First-principles data

According to HISS, the (100) surface of SrIr2Ge2 (I4/mmm) (6.3 Å film) has a calculated band gap of 0.00 eV. At the HSE12 level, Fe5NiPd2Pt2 (P4mm) shows a calculated band gap of 0.00 eV. According to DFT-HSE06, a (0001)-oriented surface of Mg2Pd4Sc3 (P-3m1) (8.7 Å film) has a calculated band gap of 0.00 eV. At the HISS level, RhY6Zn5 (Cmmm) shows a calculated band gap of 0.00 eV. According to DFT-r2SCAN, a (010)-oriented surface of Sb6Sc5Zr (C2/m) (6.1 Å film) has a calculated band gap of 0.00 eV. At the DFT-PBEsol level, a (10-10)-oriented surface of HfMgSn2 (R-3m) (8.6 Å film) shows a calculated band gap of 0.00 eV. According to DFT (LDA), Ni3Al (P63/mmc) has a calculated band gap of 0.00 eV. Experiment gives Ni3Al (Cu3Au type, Pm-3m) a band gap of 0 eV (a metal, no gap). At the vdW-DF-C09 level, a (11-20)-oriented surface of Ba2IP (R-3m) (9.4 Å film) shows a calculated band gap of 1.55 eV. At the N12 level, a (10-10)-oriented surface of FeGa3Ge2La3 (P-62m) (6.2 Å film) shows a calculated band gap of 0.00 eV. At the DFT-r2SCAN level, a (010)-oriented surface of As2Sr3 (Immm) (11.9 Å film) shows a calculated band gap of 0.49 eV. According to HSEsol, a (010)-cut slab of BCo2Fe (about 10 Å thick, with Mn for the outermost Co) has a calculated band gap of 0.00 eV. According to DFT-PBEsol, the (10-10) surface of ZrNiAl (P-62m) (5.9 Å film) has a calculated band gap of 0.00 eV. At the DFT-r2SCAN level, a (110)-oriented surface of Co4Fe5 (I4/mmm) (11.9 Å film) shows a calculated band gap of 0.00 eV. At the DFT-HSE06 level, Ca4Ir4LaY3Zn4 (C2) shows a calculated band gap of 0.00 eV. According to DFT-r2SCAN, a (001)-oriented surface of Rh2Sn (Pnma) (4.0 Å film) has a calculated band gap of 0.00 eV. According to DFT (LDA), LiH4PCO3 (P21/c) has a calculated band gap of 5.66 eV. At the HISS level, a (100)-oriented surface of Ge3NiY (Cmmm) (6.1 Å film) shows a calculated band gap of 0.00 eV. In experiments on bulk Ge3NiY (Cmmm), the band gap is 0 eV (a metal, no gap). At the DFT-r2SCAN level, AsScY (P4/nmm) shows a calculated band gap of 0.00 eV. At the DFT-HSE06 level, the (010) surface of Si3CSn2 (Cm) (7.7 Å film) shows a calculated band gap of 0.00 eV. According to r2SCAN+D3(BJ), an atomically thin sheet of Bi2OS2 (C2/m) (2 layers) has a calculated band gap of 1.96 eV. Measurements on bulk Bi2OS2 (tetragonal layered, CeOBiS2 type, P4/nmm) find a band gap of 0.99 eV (powder, diffuse reflectance). According to DFT-HSE06, a (001)-oriented surface of MoV3 (Cmcm) (8.6 Å film) has a calculated band gap of 0.00 eV. According to HISS, the (10-10) surface of Ti3Cu4Si2 (P-62m) (20.9 Å film) has a calculated band gap of 0.00 eV. At the MS1 level, a (110)-oriented surface of Mg2STe (I-42d) (4.3 Å film) shows a calculated band gap of 3.67 eV. According to optB88-vdW, the (101) surface of TaNb2W3 (P4/mmm) (12.2 Å film) has a calculated band gap of 0.00 eV. At the DFT-HSE06 level, the (001) surface of Ti3W (Cmcm) (4.4 Å film) shows a calculated band gap of 0.00 eV. According to DFT-HSE06, a (001)-oriented surface of BiIn3Sn (C2/m) (10.6 Å film) has a calculated band gap of 0.00 eV. According to HISS, the (110) surface of MoCoGa (F-43m) (5.9 Å film) has a calculated band gap of 0.00 eV. At the HSE12 level, a (001)-oriented surface of BiLaO4 (C2/c) (4.1 Å film) shows a calculated band gap of 2.99 eV. According to HISS, the (100) surface of ZrCuGa (Pnma) (9.7 Å film) has a calculated band gap of 0.00 eV. According to PBEsol+DMFT, Ni3Sb (I4/mmm) has a calculated band gap of 0.00 eV. At the DFT-PBEsol level, a (11-20)-oriented surface of delafossite CuO2Sc (R-3m) (9.6 Å film) shows a calculated band gap of 2.29 eV. Measurements on bulk CuO2Sc (3-layer polytype, R-3m) find an optical gap of 3.88 eV (powder, UV-vis absorption spectra). At the HSE12+SOC level, a (100)-oriented surface of Ir5V (Cmmm) (5.7 Å film) shows a calculated band gap of 0.00 eV.